formula & space group & case & functional & remark & result & experiment \\
\hline
rhombohedral Ti3AlTe6 & R-3 & - & vdW-DF-cx & - & N(E) within ~0.2 eV of EF 0.873 states/eV per atom & - \\
orthorhombic RuAgPtNiAl4 & Pmmm & - & r2SCAN & doubtful: it includes the strain energy of another functional's geometry & ΔEf -0.63 eV atom⁻¹ & - \\
tetragonal SrCrO2 & P4/mmm & -1% biaxial strain in the (100) plane & SevenNet-l3i5 (machine-learned potential) & - & mean atomic volume 14.2 Å³/atom & - \\
rhombohedral In4AlP4Sb & R3m & -0.5% uniaxial strain along [0001] & mBEEF & - & mean atomic volume 26.2 Å³/atom & - \\
AsInO3 & Pnma & - & r2SCAN & - & calculated bandgap 2.58 eV & - \\
CuAs2O4 & P42/mbc & +1.5% biaxial strain in the (110) plane & r²SCAN+D3(BJ) & doubtful & hole eff. mass (directional harmonic avg.) 2.830 m_0 & - \\
Cd2ZnS2Te & P3m1 & -0.75% uniaxial strain along [1-100] & r2SCAN & - & avg. transverse strain εT 0.244 % & - \\
monoclinic HgSnSTe & P2_1/m & - & r2SCAN & - & mean atomic volume 27.3 Å³/atom & - \\
orthorhombic Cu3ZnAl2 & Imma & -3.6% biaxial strain in the (001) plane & PBEsol & - & N(E) within ~0.4 eV of EF 0.196 states/eV per atom; elastic strain energy 29.59 meV per atom; average in-plane stress (tensile positive) -10.85 GPa & - \\
cubic LuCu6O8 & Fm-3m & - & optB86b-vdW & - & N(E) within ~0.4 eV of EF 0.450 states/eV per atom & - \\
orthorhombic ZrGeSiN4 & Imma & -0.5% biaxial strain in the (001) plane & PBEsol & - & elastic strain energy 0.735 meV per atom; average in-plane stress (tensile positive) -2.168 GPa & - \\
cubic plutonium monoselenide & Pm-3m & - & r2SCAN & - & mean atomic volume 23.5 Å³/atom & PuSe (Fm-3m): volume 24.05 Å³/atom (diffraction) \\